## La2LuAlO6 in P21/c, no. 14
MACE-MPA-0+D3(BJ) (machine-learned potential) results
bulk modulus B: 176 GPa

## VMnGa in I4mm, no. 107, uniaxial [001] strain of +0.75%
HSE06 results
calculated energy band gap: 0.0 eV

## SrNiSeO6 in P312, no. 149
LDA results
remark: without LO-TO splitting
maximum zone-center phonon frequency (no LO-TO splitting): 719 cm^-1

## Na2Li2SrP2 in R-3m
PBEsol results
formation enthalpy: -0.7 eV per atom

## IrPt4Al5 in P4/m, no. 83
PBEsol+SOC results
remark: doubtful
density of states within about 0.2 eV of the Fermi energy: 0.322 states/eV per atom

## Mg2Ag6B in Fm-3m, no. 225
BEEF-vdW results
softest optical mode frequency at q = 0 (negative if unstable): 53.36 cm^-1

## Fe4Ag5 in I4/mmm, no. 139
EAM (force field) results
G_VRH: 46.33 GPa
Young's modulus (Voigt–Reuss–Hill average): 123.6 GPa
second-order elastic constant C11: 202.4 GPa
second-order elastic constant C12: 65.26 GPa
second-order elastic constant C13: 104.5 GPa
second-order elastic constant C33: 164.7 GPa

## ordered Hg0.5Cd0.5Se0.25Te0.75 in Fmm2, no. 42
evGW0@r²SCAN results
calculated energy band gap: 0.5 eV

## Na3InP2O8 in C2/m
PBEsol results
polycrystalline transverse sound velocity: 3.332 km s⁻¹
Debye temperature derived from elastic moduli: 483.0 K

## MoAl4 in I4/m, no. 87
HSE06 results
density of states within about 0.2 eV of the Fermi energy: 0.375 states/eV per atom

## PdLiIn2 in Fm-3m, no. 225
PET-OMat-S (machine-learned potential) results
formation enthalpy: -0.5 eV per atom

## Cs2K2ZnBi2 in R-3m, no. 166
PBEsol results
formation enthalpy: -0.4 eV per atom

## In4GaAl3As8 in P-4m2, on the lattice of In4GaAl3Sb8
r2SCAN results
calculated energy band gap: 0.0 eV

## BaTiN2 in P4/nmm
HSE06 results
calculated energy band gap: 1.7 eV

## Hf2NbTe6 in P-31m
r²SCAN+D3(BJ) results
ρ: 7.696 g/cm^3
average nearest-neighbour interatomic distance: 2.835 angstrom
cell length a: 6.689 angstrom
c-axis lattice parameter: 6.769 angstrom
average distance from Hf to its 6 nearest neighbors: 2.862 angstrom
average distance from Nb to its 6 nearest neighbors: 2.828 angstrom

## NaScW2O8 in I-4, no. 82
HSE06 results
softest optical mode frequency at q = 0 (negative if unstable): 84.21 cm^-1

## ordered Cd0.5Mg0.5S0.5Se0.5 in Pmm2, no. 25
PBEsol results
softest optical mode frequency at q = 0 (negative if unstable): 61.84 cm^-1
direction-averaged optical dielectric constant: 5.523
direction-averaged lattice contribution to the thermal conductivity at room temperature: 7.956 W/mK
isotopically pure lattice thermal conductivity κ_pure at room temperature, averaged over x, y and z: 8.203 W/mK
directionally averaged long-wavelength refractive index: 2.350

## Zr3HfCN3 in P4mm, no. 99
MACE-MPA-0 (machine-learned potential) results
remark: without LO-TO splitting
maximum zone-center phonon frequency (no LO-TO splitting): 493 cm^-1

## Hf5GaN4 in I4/m, no. 87, at 6 GPa
r2SCAN results
cell length a: 7.373 angstrom
c-axis lattice parameter: 4.700 angstrom
ρ: 13.23 g/cm^3
average nearest-neighbour interatomic distance: 2.233 angstrom
average Ga-site bond length (6 nearest neighbors): 2.446 angstrom

## ordered NbW0.5Mo0.5 in Fm-3m, no. 225
r2SCAN results
softest optical mode frequency at q = 0 (negative if unstable): 176.8 cm^-1

## scheelite LuVO4, (110) biaxial strain, ε = +1%
r2SCAN results
c-axis lattice parameter: 11.10 angstrom
ρ: 7.017 g/cm^3
average nearest-neighbour interatomic distance: 1.819 angstrom
minimum first-shell coordination distance d_min of V: 1.721 angstrom
maximum distance from V to its first-shell neighbors: 1.731 angstrom
out-of-plane strain ε_⊥ for the (110) orientation: -0.899 %
lab value: LuVO4 (zircon-type, I41/amd): density = 6.266 g/cm³ (single crystal, 296 K, X-ray density, single-crystal X-ray diffraction)

## IrPtGe in P-62m, no. 189
rev-vdW-DF2 results
density of states within about 0.2 eV of the Fermi energy: 0.849 states/eV per atom

## NaAlMo2O8 in P-3m1, no. 164
PBEsol results
remark: without LO-TO splitting
maximum zone-center phonon frequency (no LO-TO splitting): 993 cm^-1

## ordered Mg0.6Zn0.4Se in I-4m2, no. 119
SevenNet-l3i5 (machine-learned potential) results
remark: without LO-TO splitting
maximum zone-center phonon frequency (no LO-TO splitting): 315 cm^-1

## MgLa2 in P4/mmm, no. 123
optB86b-vdW results
calculated energy band gap: 0.0 eV

## RbAlSbH in P3m1
SevenNet-0+D3(BJ) (machine-learned potential) results
softest optical mode frequency at q = 0 (negative if unstable): 61.13 cm^-1

## CaZrRhAl in F-43m, no. 216
r2SCAN results
remark: doubtful
conduction-band effective mass: 0.29 m_e

## ordered Ti0.5Hf0.5Ga3 in P4/mmm, no. 123
PET-OMat-S (machine-learned potential) results
bulk modulus B: 88 GPa

## CdP2 in Pna21, no. 33
TASK results
calculated direct band gap: 2.416 eV
lab value: CdP2 (P43212): band gap = 2.02 eV (single crystal, 293 K)

## Ag3As11 in Cm, no. 8, (001) biaxial strain, ε = +1%
HSE06 results
remark: doubtful: a label or description may not fit the structure that was computed
average in-plane stress (tensile positive): 0.685 GPa

## KAgCdSeS in P-1
r²SCAN+D3(BJ) results
remark: doubtful: it includes the strain energy of another functional's geometry
formation enthalpy: -0.8 eV per atom

## BaZnGe in P63/mmc, no. 194, keeping the CaZnGe lattice
HSE06 results
density of states within about 0.2 eV of the Fermi energy: 0.063 states/eV per atom